Formula & Space group & System & Method & Remark & Result & experiment \\
\hline
sulfur trioxide (SO3) & R-3c & - & GGA-PBEsol & - & G_VRH 210.1 GPa; Young's modulus E in the Hill approximation 456.8 GPa; elastic tensor component C11 395.9 GPa; elastic tensor component C12 5.74 GPa; elastic tensor component C13 90.57 GPa; elastic tensor component C33 539.6 GPa & - \\
W2Ru & P-3m1 & - & MACE-MPA-0 (machine-learned potential) & - & G_VRH 67.68 GPa; Young's modulus E in the Hill approximation 188.6 GPa; elastic tensor component C11 442.2 GPa; elastic tensor component C12 239.7 GPa; elastic tensor component C13 207.0 GPa; elastic tensor component C33 454.2 GPa & - \\
Lu3O & P63/mcm & - & SevenNet-0 (machine-learned potential) & - & G_VRH 51.55 GPa; Young's modulus E in the Hill approximation 141.5 GPa; elastic tensor component C11 238.7 GPa; elastic tensor component C12 136.7 GPa; elastic tensor component C13 148.7 GPa; elastic tensor component C33 356.6 GPa & - \\
Sr3CaO4 & Pm-3m & - & r²SCAN & - & G_VRH 64.19 GPa; Young's modulus E in the Hill approximation 158.2 GPa; elastic tensor component C11 194.8 GPa; elastic tensor component C12 50.11 GPa; elastic tensor component C44 59.27 GPa & - \\
Al5As4Sb & I-4 & - & PET-MAD-S 1.6 (machine-learned potential) & - & G_VRH 37.43 GPa; Young's modulus E in the Hill approximation 93.73 GPa; elastic tensor component C11 104.8 GPa; elastic tensor component C12 37.77 GPa; elastic tensor component C13 46.34 GPa; elastic tensor component C33 96.64 GPa & - \\
SrTlO6Br & P312 & on the lattice of SrTlO6I & MACE-MPA-0 (machine-learned potential) & - & G_VRH 26.62 GPa; Young's modulus E in the Hill approximation 69.65 GPa; elastic tensor component C11 126.9 GPa; elastic tensor component C12 71.25 GPa; elastic tensor component C13 27.96 GPa; elastic tensor component C33 74.93 GPa & - \\
Al4NPAs2 & P3m1 & - & GFN1-xTB (tight binding) & - & G_VRH 27.06 GPa; Young's modulus E in the Hill approximation 72.18 GPa; elastic tensor component C11 114.5 GPa; elastic tensor component C12 58.92 GPa; elastic tensor component C13 43.05 GPa; elastic tensor component C33 132.6 GPa & - \\
AuHgGa2 & Cmcm & - & PET-OMat-S (machine-learned potential) & - & G_VRH 6.14 GPa; Young's modulus E in the Hill approximation 17.77 GPa; ν (Hill average) 0.446; longitudinal sound velocity vl (polycrystalline) 2.428 km s⁻¹; aggregate shear-wave velocity VS 0.755 km s⁻¹; θD from elastic constants 93.28 K & - \\
HfV2C2 & C2/m & C2/m-type ordering & PET-OMAD-S (machine-learned potential) & - & G_VRH 111.6 GPa; Young's modulus E in the Hill approximation 282.9 GPa; frequency of the highest optical mode at Γ in the computed cell 718.7 cm⁻¹; relative energy E_rel (reference: Immm ordering) 120.7 meV atom⁻¹; ν (Hill average) 0.267; longitudinal sound velocity vl (polycrystalline) 6.352 km s⁻¹ & - \\
barium zirconate (BaZrO3) & I4/mcm & - & r²SCAN & doubtful: two programs disagree under PBEsol & G_VRH 95.62 GPa; Young's modulus E in the Hill approximation 238.9 GPa; elastic tensor component C44 84.59 GPa; ν (Hill average) 0.249; longitudinal sound velocity vl (polycrystalline) 6.810 km s⁻¹; aggregate shear-wave velocity VS 3.936 km s⁻¹ & BaZrO3 (Pm-3m): shear modulus = 97.2 GPa (polycrystal, 96% dense, 298 K), Young's modulus = 243 GPa, Poisson's ratio = 0.237 (polycrystal, 96% dense, 298 K) \\
CdHgSSe & P3m1 & - & Stillinger-Weber (force field) & - & G_VRH 27.85 GPa; Young's modulus E in the Hill approximation 72.25 GPa; elastic tensor component C11 99.76 GPa; elastic tensor component C12 42.67 GPa; elastic tensor component C13 36.98 GPa; elastic tensor component C33 101.1 GPa & - \\
K3Na2AuO2Te & P-4m2 & - & SevenNet-0 (machine-learned potential) & - & G_VRH 11.59 GPa; Young's modulus E in the Hill approximation 29.94 GPa; elastic tensor component C11 40.03 GPa; elastic tensor component C12 14.13 GPa; elastic tensor component C13 10.93 GPa; elastic tensor component C33 68.02 GPa & - \\
BaScTe2F & P4/mmm & - & GGA-PBEsol & - & G_VRH 32.45 GPa; Young's modulus E in the Hill approximation 81.31 GPa; elastic tensor component C11 110.0 GPa; elastic tensor component C12 29.63 GPa; elastic tensor component C13 20.66 GPa; elastic tensor component C33 132.6 GPa & - \\
CdGa4O7 & C2/c & - & MACE-MPA-0 (machine-learned potential) & - & G_VRH 36.08 GPa; Young's modulus E in the Hill approximation 96.63 GPa; ν (Hill average) 0.339; longitudinal sound velocity vl (polycrystalline) 5.428 km s⁻¹; aggregate shear-wave velocity VS 2.678 km s⁻¹; θD from elastic constants 372.8 K & - \\
Rb6O2ClBr & Cmmm & - & GGA-PBEsol & - & G_VRH 9.05 GPa; Young's modulus E in the Hill approximation 23.37 GPa; ν (Hill average) 0.291; longitudinal sound velocity vl (polycrystalline) 2.962 km s⁻¹; aggregate shear-wave velocity VS 1.607 km s⁻¹ & - \\
IrRu8 & I4/mmm & - & SevenNet-l3i5 (machine-learned potential) & - & G_VRH 99.69 GPa; Young's modulus E in the Hill approximation 271.5 GPa; elastic tensor component C11 489.8 GPa; elastic tensor component C12 199.6 GPa; elastic tensor component C13 288.2 GPa; elastic tensor component C33 413.9 GPa & - \\
Sc2Y2GaN5 & R-3m & lattice fixed to that of Sc2In2GaN5 & GGA-PBEsol & - & G_VRH 132.5 GPa; Young's modulus E in the Hill approximation 336.6 GPa; elastic tensor component C11 416.5 GPa; elastic tensor component C12 164.6 GPa; elastic tensor component C13 149.0 GPa & - \\
NpN & P63/mmc & - & PET-OMat-S (machine-learned potential) & - & G_VRH 35.81 GPa; Young's modulus E in the Hill approximation 99.34 GPa; total energy with respect to the NaCl-type structure 327.5 meV atom⁻¹; ν (Hill average) 0.387; longitudinal sound velocity vl (polycrystalline) 3.726 km s⁻¹; aggregate shear-wave velocity VS 1.599 km s⁻¹ & - \\
Hf3Ta2WN6 & P3m1 & - & SevenNet-l3i5 (machine-learned potential) & - & G_VRH 113.2 GPa; Young's modulus E in the Hill approximation 301.4 GPa; elastic tensor component C11 459.9 GPa; elastic tensor component C12 234.2 GPa; elastic tensor component C13 217.8 GPa; elastic tensor component C33 427.4 GPa & - \\
AuIn2SnBi & P3m1 & - & PET-OMat-S (machine-learned potential) & - & G_VRH 9.05 GPa; Young's modulus E in the Hill approximation 25.26 GPa; elastic tensor component C11 50.55 GPa; elastic tensor component C12 36.49 GPa; elastic tensor component C13 33.87 GPa; elastic tensor component C33 54.49 GPa & - \\
CoIr2Pd2 & I4/mmm & - & MACE-MPA-0 (machine-learned potential) & - & G_VRH 108.1 GPa; Young's modulus E in the Hill approximation 282.9 GPa; elastic tensor component C11 450.1 GPa; elastic tensor component C12 118.4 GPa; elastic tensor component C13 194.0 GPa; elastic tensor component C33 313.1 GPa & - \\
Cu3NbSe3Te & R3m & - & PET-OMat-S+D3(BJ) (machine-learned potential) & - & G_VRH 25.09 GPa; Young's modulus E in the Hill approximation 62.67 GPa; elastic tensor component C11 67.87 GPa; elastic tensor component C12 21.15 GPa; elastic tensor component C13 30.40 GPa; elastic tensor component C33 78.05 GPa & - \\
In4P2BiSb & Pm & Pm-ordered, unlike-pair fraction 83% & PET-MAD-S 1.6 (machine-learned potential) & - & G_VRH 23.31 GPa; Young's modulus E in the Hill approximation 60.64 GPa; frequency of the highest optical mode at Γ in the computed cell 295.0 cm⁻¹; relative energy E_rel (reference: Pmm2 ordering) 0.628 meV atom⁻¹; ν (Hill average) 0.300; longitudinal sound velocity vl (polycrystalline) 3.769 km s⁻¹ & - \\
Ga2In4AsSb5 & Pmm2 & - & MACE-MPA-0 (machine-learned potential) & - & G_VRH 20.02 GPa; Young's modulus E in the Hill approximation 52.13 GPa; ν (Hill average) 0.302; empirically estimated Vickers hardness 3.023 GPa; longitudinal sound velocity vl (polycrystalline) 3.610 km s⁻¹; aggregate shear-wave velocity VS 1.924 km s⁻¹ & - \\
Hf2InSi2 & Immm & - & PET-OMat-S (machine-learned potential) & - & G_VRH 53.40 GPa; Young's modulus E in the Hill approximation 138.9 GPa; ν (Hill average) 0.300; longitudinal sound velocity vl (polycrystalline) 4.444 km s⁻¹; aggregate shear-wave velocity VS 2.375 km s⁻¹; θD from elastic constants 298.5 K & - \\
Zr3Al4 & Immm & - & PET-OMat-S (machine-learned potential) & - & G_VRH 62.92 GPa; Young's modulus E in the Hill approximation 157.0 GPa; ν (Hill average) 0.248; longitudinal sound velocity vl (polycrystalline) 6.294 km s⁻¹; aggregate shear-wave velocity VS 3.645 km s⁻¹; θD from elastic constants 450.4 K & - \\
PdNi4Ag & F-43m & - & EAM (force field) & - & G_VRH 58.54 GPa; Young's modulus E in the Hill approximation 154.8 GPa; elastic tensor component C11 210.6 GPa; elastic tensor component C12 112.0 GPa; elastic tensor component C44 65.62 GPa; ν (Hill average) 0.322 & - \\
InAu2Sb3 & Imm2 & - & PET-OMat-S (machine-learned potential) & - & G_VRH 11.18 GPa; Young's modulus E in the Hill approximation 31.43 GPa; ν (Hill average) 0.405; longitudinal sound velocity vl (polycrystalline) 2.898 km s⁻¹; aggregate shear-wave velocity VS 1.156 km s⁻¹; θD from elastic constants 127.0 K & - \\
Mg2SnCdTe4 & C2/m & - & PET-MAD-S 1.6 (machine-learned potential) & - & G_VRH 26.17 GPa; Young's modulus E in the Hill approximation 65.90 GPa; ν (Hill average) 0.259; longitudinal sound velocity vl (polycrystalline) 3.732 km s⁻¹; aggregate shear-wave velocity VS 2.128 km s⁻¹; θD from elastic constants 230.9 K & - \\
Al6Pb5 & R-3c & - & r²SCAN & - & G_VRH 24.76 GPa; Young's modulus E in the Hill approximation 62.61 GPa; elastic tensor component C11 75.84 GPa; elastic tensor component C12 23.77 GPa; elastic tensor component C13 27.02 GPa; elastic tensor component C33 93.51 GPa & - \\
InB3N4 & Cm & - & rev-vdW-DF2 & - & G_VRH 56.60 GPa; Young's modulus E in the Hill approximation 150.1 GPa; ν (Hill average) 0.326; longitudinal sound velocity vl (polycrystalline) 7.302 km s⁻¹; aggregate shear-wave velocity VS 3.708 km s⁻¹ & - \\
FePb2SeTe2 & C2/m & - & MACE-MPA-0 (machine-learned potential) & - & G_VRH 14.66 GPa; Young's modulus E in the Hill approximation 39.27 GPa; ν (Hill average) 0.339; longitudinal sound velocity vl (polycrystalline) 2.823 km s⁻¹; aggregate shear-wave velocity VS 1.393 km s⁻¹; θD from elastic constants 150.8 K & - \\